At the DFT-PBEsol level, Ga$_2$In$_4$PAs$_5$ (C2) shows a volume of 25.8 Å³ per atom.
At the DFT-PBEsol level, Cu3Co (Imm2) shows a volume of 11.1 Å³ per atom.
According to rVV10, Ge$_2$SbGaTe$_5$ (P3m1) has a volume of 30.0 Å³ per atom.
According to DFT-PBEsol, In$_5$N$_2$P$_3$ (Cm) (-3% biaxial strain in the (11-20) plane) has a volume of 20.5 Å³ per atom.
At the DFT-PBE level, orthorhombic NiGe (Pnma) (+2% biaxial strain in the (010) plane) shows a volume of 13.9 Å³ per atom. As measured, unstrained NiGe (Pnma) has a volume of 13.40 Å³/atom (diffraction).
At the MACE-MPA-0 (machine-learned potential) level, Mn$_2$BeS$_2$Se (P3m1) (remark: not the ground state) shows a volume of 19.9 Å³ per atom.
At the GFN1-xTB (tight binding) level, Mo$_2$WNbS$_8$ (Cm) (at 6 GPa) shows a volume of 15.7 Å³ per atom.
According to PBE+D3(BJ), rutile MgF2 (P42/mnm) has a volume of 11.1 Å³ per atom. In the lab, MgF2 (P42/mnm) shows a volume of 10.87 Å³/atom (diffraction).
According to PET-MAD-S 1.6 (machine-learned potential), TiGe2O6 (C2) has a volume of 15.2 Å³ per atom.
According to DFT (LDA), Os$_2$P$_2$NCl (Pc) (-1.5% uniaxial strain along [010]) has a volume of 13.5 Å³ per atom.
At the DFT (r2SCAN) level, InIrLi$_2$ (F-43m) (at 5 GPa) shows a volume of 14.6 Å³ per atom. In the lab, InIrLi2 (Fm-3m) at ambient pressure shows a volume of 17.01 Å³/atom (diffraction).
According to SevenNet-l3i5+D3(BJ) (machine-learned potential), TiSnSSe3 (P3m1) has a volume of 22.6 Å³ per atom.
At the MACE-MPA-0 (machine-learned potential) level, AlGa$_2$N$_3$ (Cm) shows a volume of 11.4 Å³ per atom.
According to CHGNet 0.3.0 (machine-learned potential), magnesium oxide (P4$_2$/mnm) has a volume of 13.0 Å³ per atom. Experiment gives MgO (Fm-3m) a volume of 9.35 Å³/atom (300 K, diffraction).
At the PET-OMat-S (machine-learned potential) level, spinel ZnCr2S4 (Fd-3m) (-1% uniaxial strain along [001]) shows a volume of 18.0 Å³ per atom. Measurements on unstrained ZnCr2S4 (Fd-3m) find a volume of 17.78 Å³/atom (diffraction).
According to DFT-PBEsol, NaMgGa8 (C2/m) has a volume of 19.7 Å³ per atom.
At the MACE-MPA-0 (machine-learned potential) level, MoW$_2$O$_9$ (Cmmm) shows a volume of 14.4 Å³ per atom.
At the DFT (r2SCAN) level, VRuCN (P6$_3$mc) shows a volume of 9.6 Å³ per atom.
According to DFT-PBEsol, AlN (P-6m2) has a volume of 8.8 Å³ per atom. Measurements on AlN (P63mc) find a volume of 10.43 Å³/atom (diffraction).
At the PET-OMat-S (machine-learned potential) level, AgCu3Ni2Sn2 (Pmm2) shows a volume of 14.7 Å³ per atom.
At the MACE-MPA-0 (machine-learned potential) level, calcium carbonate (R-3c) (at 5 GPa) shows a volume of 11.9 Å³ per atom. Measurements on CaCO3 (R-3c) at ambient pressure find a volume of 12.27 Å³/atom (diffraction).
According to DFT-PBEsol, BaPbSn2O6 (P4/mmm) has a volume of 13.8 Å³ per atom.
According to PET-OMat-S (machine-learned potential), AuCoMg (Amm2) (at 5 GPa) has a volume of 15.0 Å³ per atom.
According to PET-OMat-S (machine-learned potential), MoW$_7$ (P-4m2) (-3% uniaxial strain along [110]) has a volume of 16.2 Å³ per atom.
At the DFT (r2SCAN) level, lead titanate (Amm2) shows a volume of 12.6 Å³ per atom. In the lab, PbTiO3 (P4mm) shows a volume of 12.66 Å³/atom (90 K, diffraction).
According to MACE-MPA-0 (machine-learned potential), CdCaO$_2$ (P4/mmm) has a volume of 13.8 Å³ per atom.
According to PET-OMat-S (machine-learned potential), Ta$_3$ZrSi$_4$ (Pmm2) has a volume of 16.7 Å³ per atom.
At the MACE-MPA-0 (machine-learned potential) level, CrMo$_5$Zr$_2$N$_8$ (P2/m) (at 3 GPa) shows a volume of 10.4 Å³ per atom.
According to DFT-PBEsol, KNbO3 (P4mm) (+2.4% uniaxial strain along [100]) has a volume of 13.0 Å³ per atom. When unstrained KNbO3 (P4mm) is measured, the volume is 12.98 Å³/atom (diffraction).
At the AM05 level, Ni$_5$Pd$_2$ (C2/m) (spins ferromagnetic) shows a volume of 11.6 Å³ per atom.
According to PET-OMat-S (machine-learned potential), Cd$_4$S$_2$SeTe (R3m) (-1% biaxial strain in the (0001) plane) has a volume of 29.1 Å³ per atom.
At the DFT-PBEsol level, Bi$_2$SbTe$_3$ (P-3m1) (-0.8% biaxial strain in the (0001) plane) shows a volume of 31.2 Å³ per atom.